Calculations on YB4 (P4/mbm) with r2SCAN meta-GGA yield an atomic volume of 10 A^3/atom. Experimentally, YB4 (P4/mbm) has a volume of 10.16 Å³/atom (diffraction).
With MS1, we obtain for ZrS (P4/nmm, #129) an electronic DOS in a window of about ±0.2 eV centered on the Fermi energy of 0.608 states/eV per atom and a mean Fermi velocity ⟨v_F⟩ of 5.219 10⁵ m/s.
Calculations on the (112̄0) Ba₂SeTe surface (R3̄m, #166) (19.0 Å film) with HSE06 hybrid DFT yield an ionization potential of 4.4 eV.
Calculations on LaPd₄In₂ (I4/mmm, #139) with DFT (PBEsol) yield an E_form of -0.7 eV/atom.
Calculations on an Ir-on-Co substitution (3-fold site) in Co₅B₂Si (Fmmm, #69) (1 in 20) with r2SCAN meta-GGA yield a substitutional energy of 0.1 eV.
With HLE17, we obtain for a neutral Se interstitial in Pb8S5Se3 (Pmm2) (32-atom cell) a calculated maximum gap around the Fermi energy of 1.168 eV and a calculated HOMO-LUMO gap of 1.168 eV.
Calculations on a neutral vacancy on the Se sublattice in Nb₂Pt₃S₈Se₂ (P3̄m1, #164) (45-atom cell, from the pure elements) with r²SCAN+D3(BJ) (remark: doubtful) yield an energy of formation of 1.5 eV.
With DFT-LDA, we obtain for Ba₂PtPd₃Ga₄ (C222, #21) an electronic DOS in a window of about ±0.4 eV centered on the Fermi energy of 0.523 states/eV per atom.
With DFT-LDA, we obtain for In₂HgTe₂ (P1̄, #2) an electronic DOS in a window of about ±0.4 eV centered on the Fermi energy of 0.356 states/eV per atom.
With HSE06 hybrid DFT, we obtain for the (112̄0) BaSrPtGe surface (R3m, #160) (8.8 Å film) (remark: doubtful: it includes the strain energy of another functional's geometry) a γ_surf of 0.6 J m-2.
Calculations on MgZn₅SSe₅ (Cm, #8) with DD-RSH-CAM yield a calculated maximum gap around the Fermi energy of 3.149 eV and a calculated HOMO-LUMO gap of 3.149 eV.
Calculations on a Mn-on-Co substitution in Sc₂RuCo (Fm3̄m, #225) (1 in 8) with DFT-LDA yield an electronic DOS in a window of about ±0.4 eV centered on the Fermi energy of 0.730 states/eV per atom, a spin polarization near the Fermi level of -10.38 %, a total spin moment m_s of the cell of 3.571 μ_B and a maximum spin magnetic moment on a single atom of 3.094 μ_B.
With HSE06 hybrid DFT, we obtain for the (100) NbW₄Mo₂ surface (Fmm2, #42) (7.9 Å film) a work function Φ of 4.1 eV.
Calculations on Ir substituting for Ti in BaTiO3 (Amm2) (12.5% Ir) with r2SCAN meta-GGA yield a total spin moment m_s of the cell of 1 μ_B and a maximum spin magnetic moment on a single atom of 0.453 μ_B.
Calculations on a Zr-on-In substitution in La₂ScInO₆ (P2₁/c, #14) (1 in 4) with WC (remark: doubtful: it includes the strain energy of another functional's geometry) yield a substitutional energy of -3.7 eV.
With HSE06 hybrid DFT, we obtain for the (11-20) surface of LaPdAuIn (R3m) (7.1 Å film) an electronic DOS in a window of about ±0.2 eV centered on the Fermi energy of 0.401 states/eV per atom.
Calculations on the (10-10) surface of BaCrS3 (P63/mmc) (5.7 Å film) with DFT (PBEsol) yield an electronic DOS in a window of about ±0.2 eV centered on the Fermi energy of 0.669 states/eV per atom, a spin polarization near the Fermi level of 67.95 % and a maximum spin magnetic moment on a single atom of 1.770 μ_B.
With HISS, we obtain for the (101) HfTa₄Nb₅ surface (P4/mmm, #123) (6.4 Å film) (remark: doubtful: it includes the strain energy of another functional's geometry) a γ_surf of 2.6 J m-2.
Calculations on Mg₆CrNiO₈ (P4/mmm, #123) with DFT (PBEsol) yield an electronic DOS in a window of about ±0.4 eV centered on the Fermi energy of 0.156 states/eV per atom, a spin polarization near the Fermi level of -29.62 % and a maximum spin magnetic moment on a single atom of 2.866 μ_B.
With MACE-MPA-0 (machine-learned potential), we obtain for the (100) GaO surface (Immm, #71) (9.8 Å film) a γ_surf of 1.0 J m-2.
Calculations on the (112̄0) BaGaAl surface (P6̄m2, #187) (8.9 Å film) with r2SCAN meta-GGA yield a mean nearest-neighbour (NN) spacing of 2.836 Å, a film thickness (nucleus to nucleus) of 7.017 Å and a shortest interatomic distance of 2.454 Å.
Calculations on the (110) surface of Mg5In4Al (P4/mmm) (9.0 Å film) with r2SCAN meta-GGA yield a γ_surf of 0.7 J m-2.
Calculations on neutral H in an interstitial position in Fr₃Cu₃As₂ (R3̄m, #166) (32-atom cell) with HSE06 hybrid DFT yield a calculated maximum gap around the Fermi energy of 1.052 eV and a calculated HOMO-LUMO gap of 0.000 eV.
Calculations on a neutral Ca-on-Mn antisite in SrCaMnO₄ (I4mm, #107) (28-atom cell) with HSE06 hybrid DFT yield a calculated maximum gap around the Fermi energy of 1.386 eV, a calculated HOMO-LUMO gap of 0.281 eV, a total spin moment m_s of the cell of 1 μ_B and a maximum spin magnetic moment on a single atom of 2.649 μ_B.
With DFT (PBEsol), we obtain for a neutral Cs interstitial in CsMg2Zn2As3 (P-4m2) (32-atom cell) a calculated maximum gap around the Fermi energy of 0.457 eV and a calculated HOMO-LUMO gap of 0.000 eV.
With HSE12s, we obtain for a neutral vacancy on the Yb sublattice in NaCl-type YbP (32-atom cell) an electronic DOS in a window of about ±0.4 eV centered on the Fermi energy of 0.940 states/eV per atom.
Calculations on RbTlAu₂I₄ (I222, #23) with SCAN+rVV10 (remark: doubtful: the result may owe much to the strain of another method's geometry) yield a calculated direct band gap of 2.975 eV.
With r2SCAN meta-GGA, we obtain for the (112̄0) NiPtO₃ surface (R3̄, #148) (10.3 Å film) (remark: not the ground state; doubtful: the run may have ended in a false, metastable or unconverged electronic or spin state) a magnetic moment of 0.4 μB/atom.
Calculations on the (110) Fr₂TlAlF₆ surface (Fm3̄m, #225) (6.4 Å film) with DFT (PBEsol) yield a calculated energy gap of 5.0 eV.
With HISS+SOC, we obtain for a Nb-on-Ta substitution in TiTaCo₂Al₄ (Pmm2, #25) (1 in 4) an electronic DOS in a window of about ±0.4 eV centered on the Fermi energy of 0.226 states/eV per atom.
With r2SCAN meta-GGA, we obtain for a neutral In vacancy (site 2 of 3) in BaAg6In6 (C2/m) (26-atom cell, from the pure elements) an energy of formation of 1.1 eV.
With r²SCAN+rVV10, we obtain for the (11-20) surface of NiCu5 (P-3m1) (6.3 Å film) a work function Φ of 4.5 eV.